First-principles data

## ZrTiN2 (P-6m2, #187), P-6m2 starting geometry
SCAN results
remark: doubtful
mean Fermi velocity ⟨v_F⟩: 4.178 10⁵ m/s

## zinc-blende ZnS, +1% strain applied along the [110] axis
r2SCAN+D3(BJ) results
cell volume per atom: 19.2 Å^3/atom
experimental value: unstrained ZnS (F-43m): volume = 20.51 Å³/atom (diffraction)

## D022 TaGa3
DFT-PBEsol results
cell volume per atom: 15.6 Å^3/atom
experimental value: volume = 16.05 Å³/atom (diffraction)

## CoNiAl2 (P21), at 9 GPa
DFT (r2SCAN) results
longest Al–X distance (X = first-shell neighbor): 2.826 Å
relative volume variation: -4.556 %

## layered LiCoO2, +1.5% strain applied along the [0001] axis
DFT-PBEsol results
lattice parameter a: 2.809 Å
lattice constant c: 14.00 Å
theoretical density: 5.096 g/cm3
mean nearest-neighbour (NN) spacing: 1.956 Å
shortest O–neighbor distance in the first coordination shell: 1.909 Å
longest O–X distance (X = first-shell neighbor): 2.095 Å
experimental value: unstrained LiCoO2 (R-3m): a = 2.818, c = 14.066 Å (diffraction); unstrained LiCoO2 (layered rhombohedral, R-3m): density = 5.05 g/cm³

## LaFeAl2O6 (I-42m, #121)
DFT-PBEsol results
remark: not the ground state
cell volume per atom: 10.0 Å^3/atom

## Mg2ZnCd3SSe5 (P3m1, #156)
DFT-PBE results
theoretical band gap: 0.91 eV

## VMoN2 (P4/mmm, #123), lattice fixed to that of TiMoN2
DFT-PBE results
total magnetic moment per atom: 0.13 μB per atom

## LaNi3 (R-3m), +2% uniaxial strain along [1-100]
PET-OMat-S (machine-learned potential) results
cell volume per atom: 15.3 Å^3/atom
experimental value: unstrained LaNi3 (R-3m): volume = 15.56 Å³/atom (diffraction)

## SrAl2HfO6 (Imm2, #44)
mBJ results
theoretical band gap: 5.60 eV

## Ru4GeSi3 (Pm, #6), lattice fixed to that of Pt4GeSi3
RPBE results
near-Fermi-level density of states (DOS, window half-width ≈ 0.2 eV): 1.017 states/eV per atom

## In3BN4 (Pm, #6)
GFN1-xTB (tight binding) results
cell volume per atom: 14.3 Å^3/atom

## Nb2SeS (P-6m2, #187)
PET-OMat-S (machine-learned potential) results
min. optical phonon freq. at Γ (imag. as negative): 141.7 cm⁻¹

## Ag2ClBr (Imma, #74), +2.4% biaxial strain parallel to (001)
PET-MAD-S 1.6 (machine-learned potential) results
strain-induced change in total energy: 2.584 meV per atom
half-trace of the in-plane stress tensor (compression negative): 0.822 GPa

## AlBN2 (P3m1, #156)
rev-vdW-DF2 results
lattice parameter a: 2.793 Å
lattice constant c: 9.415 Å
theoretical density: 3.437 g/cm3
mean nearest-neighbour (NN) spacing: 1.709 Å

## Zr4SiC (Imma, #74), +0.8% biaxial strain parallel to (001)
DFT-PBEsol results
near-Fermi-level density of states (DOS, window half-width ≈ 0.4 eV): 0.647 states/eV per atom
strain-induced change in total energy: 0.845 meV per atom
half-trace of the in-plane stress tensor (compression negative): 0.918 GPa

## Ga3PAs2 (P3m1, #156)
DFT (r2SCAN) results
ΔH_f: -0.47 eV/atom

## GaAlP2 (P3m1, #156), lattice fixed to that of GaAlAs2
DFT-PBEsol results
mean nearest-neighbour (NN) spacing: 2.452 Å
P-site bond length averaged over the 4 nearest neighbours: 2.456 Å

## Cd5ZnS5Se (P3m1, #156), 0.5 GPa
DFT-PBE results
cell volume per atom: 25.4 Å^3/atom

## cubic BaPtAs
PET-OMat-S (machine-learned potential) results
ΔH_f: -0.98 eV/atom

## trigonal K3NaCr2O8, -1% strain applied along the [0001] axis
DFT (LDA) results
theoretical band gap: 2.94 eV

## VTe2 (P-3m1, #164)
DFT-PBE results
mean Fermi velocity ⟨v_F⟩: 2.687 10⁵ m/s
maximum local spin moment: 0.916 μ_B

## La2GaAlO6 (C2/m, #12), +0.5% biaxial strain parallel to (001)
DFT (LDA) results
lattice parameter a: 9.339 Å
b: 5.386 Å
lattice constant c: 5.405 Å
theoretical density: 7.080 g/cm3
mean nearest-neighbour (NN) spacing: 1.996 Å
shortest Al–neighbor distance in the first coordination shell: 1.888 Å

## HfSiO4 (P-6m2, #187), +1% biaxial strain parallel to (10-10)
DFT-PBEsol results
strain-induced change in total energy: 1.631 meV per atom
half-trace of the in-plane stress tensor (compression negative): 1.137 GPa

## FeB-type YNi
DFT-PBE results
lattice parameter a: 7.154 Å
b: 4.124 Å
lattice constant c: 5.492 Å
theoretical density: 6.050 g/cm3
mean nearest-neighbour (NN) spacing: 2.702 Å
shortest Y–neighbor distance in the first coordination shell: 2.885 Å
experimental value: a = 7.156, b = 4.124, c = 5.515 Å (diffraction, on the paper's own axes)

## InAlO3 (R32, #155), +1% biaxial strain parallel to (10-10)
DFT-PBEsol results
cell volume per atom: 10.7 Å^3/atom

## SnSiO4 (F-43m, #216)
WC results
remark: doubtful
harmonic average of the effective mass of holes over crystal directions: 2.109 mₑ

## Rb3MgCo2F9 (P4/mmm, #123)
DFT (r2SCAN) results
total magnetic moment per atom: 0.00 μB per atom

## CuCoNiAl3 (P3m1, #156)
PET-OMat-S (machine-learned potential) results
C44: 54.82 GPa
ν_H: 0.317
polycrystalline P-wave velocity: 6.250 km s⁻¹
transverse acoustic velocity v_T in polycrystalline form: 3.235 km s⁻¹
θ_D from the mean sound velocity: 467.6 K

## Hf3TiW8 (R3m, #160), -0.8% strain applied along the [0001] axis
DFT-PBE results
near-Fermi-level density of states (DOS, window half-width ≈ 0.4 eV): 0.474 states/eV per atom
strain-induced change in total energy: 1.071 meV per atom
uniaxial stress σ (positive in tension): -2.191 GPa

## IrPt2NiSi4 (Pm, #6), 4 GPa
DFT-PBE results
longest Pt–X distance (X = first-shell neighbor): 2.922 Å
relative volume variation: -2.059 %

## Ga2PAs (P3m1, #156)
GFN1-xTB (tight binding) results
C44: 29.85 GPa
ν_H: 0.272
Vickers hardness H_V from an empirical formula: 5.092 GPa
polycrystalline P-wave velocity: 4.956 km s⁻¹
transverse acoustic velocity v_T in polycrystalline form: 2.772 km s⁻¹
θ_D from the mean sound velocity: 322.1 K